DFT results

With GGA-PBEsol, we obtain for BaZn$_2$InSn (I$\bar{4}$m2, tetragonal) a bulk modulus B$_0$ of 49 GPa. Calculations on CdGe2O5 (C2/c) with GGA-PBEsol yield a relative permittivity ε$_r$ (electronic contribution, averaged over directions) of 4.339 and a direction-averaged n(0) of 2.083. Calculations on Ba$_2$GaTaO$_6$ (P4/mmm, tetragonal) with GGA-PBEsol (remark: without LO-TO splitting) yield a maximum zone-center phonon frequency (no LO-TO splitting) of 710 cm^-1. Calculations on cobalt digermanide (Cmce, orthorhombic) (ε$_{biax}$ = -1.5% in the (001) plane) with PET-OMat-S (machine-learned potential) yield an average volume per atom of 14.4 Å³/atom. Experiment gives unstrained ZnS (4-layer polytype, P63mc) a volume of 19.81 Å³/atom (diffraction). With HSE, we obtain for 4H-zinc monosulfide (P6$_3$mc, hexagonal) (ε_[0001] = +0.5%, uniaxial) an average volume per atom of 20.1 Å³/atom. Calculations on NaLiIn2Te4 (I-4) (+4.5% shear strain between [001] and [100]) with PET-OMAD-S (machine-learned potential) yield a strain energy E$_s$ of 1.826 meV/atom and a shear stress σ$_s$ of 0.378 GPa. Calculations on NbVW (P$\bar{3}$m1, trigonal) (sheared by +5.4% between the [0001] and [1$\bar{1}$00] axes) with r²SCAN (remark: without LO-TO splitting) yield a maximum zone-center phonon frequency (no LO-TO splitting) of 276 cm^-1. With PET-OMat-S (machine-learned potential), we obtain for CsRbLi2Br4 (Amm2) a formation enthalpy of -1.79 eV/atom. Calculations on ZrRu$_2$In (Fm$\bar{3}$m, cubic) with rSCAN (remark: doubtful: it includes the strain energy of another functional's geometry) yield a formation enthalpy of -0.46 eV/atom. Calculations on BaHfP$_2$ (R$\bar{3}$m, rhombohedral) with r²SCAN yield a formation enthalpy of -1.32 eV/atom. Calculations on LaIrAs (I4$_1$md, tetragonal) (ε$_{biax}$ = +2% in the (100) plane) with PET-MAD-S 1.6 (machine-learned potential) yield a strain energy E$_s$ of 7.387 meV/atom and an average in-plane stress (tensile positive) of 2.613 GPa. With SCAN+rVV10, we obtain for SrCaTiPtO$_6$ (I$\bar{4}$, tetragonal) a calculated bandgap energy of 1.40 eV. With HSE, we obtain for Mo$_6$GeSi (Pm$\bar{3}$, cubic) a DOS within ~0.2 eV of E$_F$ of 0.360 states/eV per atom. With BEEF-vdW, we obtain for Ti$_3$Pt$_4$ (I4/mmm, tetragonal) (ε_[100] = -0.8%, uniaxial) an average volume per atom of 16.3 Å³/atom. With GGA-PBEsol, we obtain for MoSi (P4/nmm) a softest optical mode frequency at q = 0 (negative if unstable) of 223.3 cm^-1, a phonon contribution to the basal-plane electrical resistivity at room temperature of 15.67 μΩ-cm, a c-axis electron-phonon resistivity at room temperature of 21.16 μΩ-cm, a λ$_{ep}$ of 0.232 and an electronic mean free path at room temperature of 11.04 nm. With r²SCAN, we obtain for Ga5As4Sb (Cm) a formation enthalpy of -0.40 eV/atom. Calculations on Mg$_5$STe$_4$ (R3m, rhombohedral) with r2SCAN+rVV10 yield a formation enthalpy of -1.12 eV/atom. With GGA-PBEsol, we obtain for IrPdNi2Si2 (P4mm) an average volume per atom of 12.2 Å³/atom. With PBEsol+SOC, we obtain for GdIr$_2$Ga$_2$ (I4/mmm, tetragonal) (ε_[001] = +2%, uniaxial) a net magnetization of 1.41 μB per atom. Calculations on Cu$_3$Zn$_2$Al (Cmmm, orthorhombic) with RPA@r2SCAN yield a formation enthalpy of -0.16 eV/atom. With r2SCAN+rVV10, we obtain for Sn$_3$Ge$_2$Si$_3$ (Cm, monoclinic) a ΔH$_{mix}$ relative to Ge$_5$Si$_3$ (Cm) and Sn$_5$Si$_3$ (Cm) of 29.48 meV/atom. With GFN1-xTB (tight binding), we obtain for zinc-blende InP (F-43m) (+2% biaxial strain in the (110) plane) a softest optical mode frequency at q = 0 (negative if unstable) of 314.9 cm^-1. Calculations on GaAuBi$_2$ (R3m, rhombohedral) (P = 3 GPa) with GGA-PBEsol yield a DOS within ~0.2 eV of E$_F$ of 0.427 states/eV per atom and a mean carrier speed at the Fermi energy of 7.169 10⁵ m/s. With r2SCAN+SOC, we obtain for BaCu$_3$In (I4mm, tetragonal) a formation enthalpy of -0.04 eV/atom. With GGA-PBEsol, we obtain for CdZn$_3$S$_3$Te (P3m1, trigonal) (ε_[1$\bar{1}$00] = +1.5%, uniaxial) an average volume per atom of 22.8 Å³/atom. With GGA-PBEsol, we obtain for AgAcPb$_2$Se$_4$ (I4/mmm, tetragonal) an average volume per atom of 27.8 Å³/atom. Calculations on Gd$_3$ScC (Pm$\bar{3}$m, cubic) with GGA-PBEsol yield a net magnetization of 4.60 μB per atom. Calculations on Cd$_2$Br$_3$Cl$_3$ (C2, monoclinic) with WC (remark: doubtful: it includes the strain energy of another functional's geometry) yield a ΔH$_{mix}$ relative to CdBr$_3$ (C2) and CdCl$_3$ (C2) of -14.74 meV/atom. With DFT-LDA, we obtain for Mo2Zn (P-3m1) (remark: without LO-TO splitting) a maximum zone-center phonon frequency (no LO-TO splitting) of 232 cm^-1. Calculations on Cs3H2F (P-3m1) with PET-MAD-S 1.6 (machine-learned potential) yield an average volume per atom of 30.1 Å³/atom. With PET-MAD-S 1.6 (machine-learned potential), we obtain for Al$_4$NP$_3$ (Amm2, orthorhombic) a shear modulus (VRH average) of 56.31 GPa, an E$_{Hill}$ of 141.1 GPa, a Poisson's ratio (Voigt–Reuss–Hill average) of 0.253, a Vickers hardness predicted by an empirical model of 8.503 GPa, a polycrystalline P-wave velocity of 8.200 km s⁻¹ and a transverse wave speed c$_T$ in a polycrystalline solid of 4.716 km s⁻¹. Calculations on Rb$_2$AuCuTe$_2$ (C2/m, monoclinic) with B1WC yield a calculated bandgap energy of 2.38 eV.